{"formula": "MgCu2-type ThRu2", "experimental value": "formation enthalpy -0.2995 eV/atom (high-temperature direct synthesis calorimetry)", "xc": "DFT (LDA)", "formation energy [eV/atom]": -0.27}
{"formula": "K2Ni(CN)2", "sg": "I4/mmm", "xc": "DFT-r2SCAN", "density [g/cc]": 2.14, "decomposition energy ΔEd (compound minus competing phases) [meV per atom]": 135, "cohesive energy [eV/atom]": 4.74}
{"formula": "CaMg3Te4", "sg": "Pmn21", "xc": "HSEsol", "theoretical smallest valence-to-conduction band separation at the same k-point [eV]": 3.19, "theoretical fundamental gap including spin–orbit effects [eV]": 2.97, "density [g/cc]": 3.66, "decomposition energy ΔEd (compound minus competing phases) [meV per atom]": 83}
{"formula": "Cs3Bi2Cl9", "sg": "P-3m1", "experimental value": "Cs3Bi2Cl9 (Pnma): optical gap 3.02 eV (UV-vis absorption)", "xc": "DFT-HSE06", "theoretical band gap Eg [eV]": 3.84}
{"formula": "YBC4", "sg": "I41/amd", "xc": "DFT-r2SCAN", "V/N [Å^3/atom]": 10.0}
{"formula": "Cs4Ni2Ti2O9", "sg": "C2", "xc": "r2SCAN+U", "V/N [Å^3/atom]": 17.3}
{"formula": "Co4Si", "sg": "P-3m1", "xc": "DFT-r2SCAN", "magnetic moment [μB/atom]": 1.21}
{"formula": "CsSnAs", "sg": "C2/m", "xc": "r2SCAN+rVV10", "formation energy [eV/atom]": -0.52}
{"formula": "Li2Ag2SiTe4", "sg": "I-42m", "xc": "DFT-r2SCAN", "formation energy [eV/atom]": -0.38}
{"formula": "La4GeTeS2Br2", "sg": "R3m", "xc": "r2SCAN+D4", "theoretical band gap Eg [eV]": 0.76}
{"formula": "CrMnAs", "sg": "F-43m", "experimental value": "CrMnAs (Cu2Sb type, P4/nmm): ordered moment 3.14 μB (for Mn, M(II) site, mainly Mn)", "xc": "DFT-r2SCAN", "largest atomic magnetic moment [μ_B]": 3.91, "volume magnetization μ0M [T]": 0.00, "magnitude of the spin polarization at the Fermi level [%]": 81, "min(E_non-FM) − EFM [meV per magnetic atom]": -392.8}
{"formula": "AgMoF8", "sg": "I-4m2", "xc": "DFT-HSE06", "theoretical smallest valence-to-conduction band separation at the same k-point [eV]": 2.85, "density [g/cc]": 4.06}
{"formula": "CaSO4", "sg": "I41/a", "experimental value": "CaSO4 (Cmcm): cohesive energy 4.9883 eV per atom (298 K, enthalpy of atomisation at 298.15 K); CaSO4 (orthorhombic, Cmcm): density 2.96 g/cm³ (298 K)", "xc": "DFT-PBE", "density [g/cc]": 3.17, "decomposition energy ΔEd (compound minus competing phases) [meV per atom]": 70, "cohesive energy [eV/atom]": 5.02}
{"formula": "CdNi2O3", "sg": "P21/m", "xc": "r2SCAN+U", "V/N [Å^3/atom]": 10.4}
{"formula": "Be2I3Br", "sg": "C2", "xc": "r2SCAN+rVV10", "formation energy [eV/atom]": -0.76}
{"formula": "Mn6Ni16Si7", "sg": "Fm-3m", "xc": "r2SCAN+rVV10", "theoretical band gap Eg [eV]": 0.00}
{"formula": "KBO2", "sg": "R32", "experimental value": "KBO2 (R-3c): formation enthalpy -981.6 kJ/mol, or -2.543 eV/atom (298.15 K)", "xc": "DFT-HSE06", "formation energy [eV/atom]": -2.27}
{"formula": "(Se5S3)(Br2)2", "sg": "Cm", "xc": "DFT-HSE06", "theoretical band gap Eg [eV]": 2.12}
{"formula": "CaMn2N2", "sg": "P-3m1", "xc": "DFT-r2SCAN", "formation energy [eV/atom]": -0.74}
{"formula": "SrPd2As2", "sg": "I4/mmm", "experimental value": "electron–phonon coupling constant 0.443 (by McMillan's formula, inverted McMillan formula from Tc and the Debye temperature)", "xc": "linear response in PBEsol", "electron-phonon coupling constant λ": 0.65}
{"formula": "Cs2KAg3Sb2", "sg": "R-3m", "xc": "DFT-HSE06", "theoretical smallest valence-to-conduction band separation at the same k-point [eV]": 2.01}
{"formula": "Cs2KSb3", "sg": "C2", "xc": "HSEsol", "formation energy [eV/atom]": -0.46}
{"formula": "CsSrBrCl2", "sg": "Cmcm", "xc": "DFT-HSE06", "theoretical band gap Eg [eV]": 6.09}
{"formula": "Ti2TeCl4", "sg": "C2/c", "xc": "r2SCAN+U+rVV10", "V/N [Å^3/atom]": 26.3}
{"formula": "YPdBr6", "sg": "P-1", "xc": "r2SCAN+rVV10", "density [g/cc]": 4.94, "decomposition energy ΔEd (compound minus competing phases) [meV per atom]": 110, "cohesive energy [eV/atom]": 3.34}
{"formula": "LuCd2NbO6", "sg": "R3", "xc": "DFT-HSE06", "formation energy [eV/atom]": -2.34}
{"formula": "Mg2ZrBr6", "sg": "P3m1", "xc": "DFT-r2SCAN", "magnetic moment [μB/atom]": 0.00}
{"formula": "Cs2RbHgF5", "sg": "I4/mcm", "xc": "DFT-r2SCAN", "density [g/cc]": 5.21, "decomposition energy ΔEd (compound minus competing phases) [meV per atom]": 100, "cohesive energy [eV/atom]": 3.19}
{"formula": "Sr12(O2)13", "sg": "P-1", "xc": "DFT-r2SCAN", "theoretical smallest valence-to-conduction band separation at the same k-point [eV]": 0.76}
{"formula": "Cs3AlO3", "sg": "P21/c", "case": "gap: G0W0, wavelength: 589, thickness: 500", "xc": "G0W0 from r2SCAN", "theoretical Eg (G0W0, target gap for shifting the spectrum) [eV]": 4.89}
{"formula": "Tl3VSe4", "sg": "I-43m", "xc": "DFT-PBE", "magnetic moment [μB/atom]": 0.00}
{"formula": "PtGaI7", "sg": "Cm", "xc": "r2SCAN+D4", "magnetic moment [μB/atom]": 0.00}